Formula, Symmetry, Case, Method, Remark, Result, experiment
Cs3Rb2CuBiSb, R3m, at 6 GPa, GLLB-SC, -, hole eff. mass (directional harmonic avg.) 1.071 m_e, -
XeF4, I4/m, at 4 GPa, rVV10, -, hole eff. mass (directional harmonic avg.) 2.134 m_e; polycrystalline shear modulus in the Voigt-Reuss-Hill approximation 19.71 GPa; Young's modulus (Voigt–Reuss–Hill average) 51.73 GPa; elastic tensor component C11 90.11 GPa; elastic tensor component C12 40.17 GPa, -
C10H2I2O2S2, P21/c, at 1.5 GPa, rVV10, -, hole eff. mass (directional harmonic avg.) 1.320 m_e, -
Cs₂ZnSi, Cmcm, (001)-plane biaxial strain: -1%, BEEF-vdW, -, hole eff. mass (directional harmonic avg.) 0.648 m_e; strain energy per atom 0.678 meV atom⁻¹; half-trace of the in-plane stress tensor (compression negative) -0.230 GPa, -
AgCdAlTe3, Cm, +1.6% biaxial strain in the (001) plane, DFT (LDA), doubtful, hole eff. mass (directional harmonic avg.) 0.144 m_e, -
2H delafossite AgAlO₂, -, -, DFT (PBEsol), doubtful: two programs disagree under PBEsol, hole eff. mass (directional harmonic avg.) 3.213 m_e, -
Cu₂Tl₂SiGeSe₈, C2, -, DFT (r2SCAN), -, hole eff. mass (directional harmonic avg.) 0.253 m_e, -
MgZnS₂, Pmc2₁, under uniaxial strain of -1.2% in the [010] direction, DFT (r2SCAN), -, hole eff. mass (directional harmonic avg.) 0.732 m_e; strain energy per atom 0.659 meV atom⁻¹; uniaxial stress (tension positive) -0.841 GPa, -
M'-YTaO₄, P2/c, [010]–[001] shear strain: +3.6%, DFT (r2SCAN), -, hole eff. mass (directional harmonic avg.) 1.902 m_e; strain energy per atom 3.275 meV atom⁻¹; shearing stress 2.368 GPa, -
HfZrPdS₆, P1, "ε_biax = +2% in the (010) plane, all other strains zero", rev-vdW-DF2, -, hole eff. mass (directional harmonic avg.) 0.651 m_e; strain energy per atom 9.079 meV atom⁻¹; half-trace of the in-plane stress tensor (compression negative) 3.592 GPa, -
orthorhombic GeS, Pnma, +5.4% shear strain between [010] and [001], DFT (r2SCAN), -, hole eff. mass (directional harmonic avg.) 0.994 m_e; median of the optical transition energies 4.404 eV, "unstrained GeS (orthorhombic layered, Pnma): hole mass 2.44 m_e (along c, 77 K, ARPES)"
Rb₂LaYTe₄, P2/m, -, MS1, -, hole eff. mass (directional harmonic avg.) 0.467 m_e, -
C₂H₆N₄Se₂, P2₁/c, "ε_biax = +1.5% in the (001) plane, all other strains zero", DFT (r2SCAN), -, hole eff. mass (directional harmonic avg.) 1.427 m_e, -
PbSnS₂, Amm2, (001)-plane biaxial strain: -1%, HISS, doubtful, hole eff. mass (directional harmonic avg.) 0.176 m_e, -
Ge₈H₂₆Al₂N₄, P1̄, -, DFT (LDA), -, hole eff. mass (directional harmonic avg.) 2.268 m_e, -
C6H13ClN2, Cmc21, at 2 GPa, HSE06+D3(BJ), doubtful, hole eff. mass (directional harmonic avg.) 5.550 m_e, -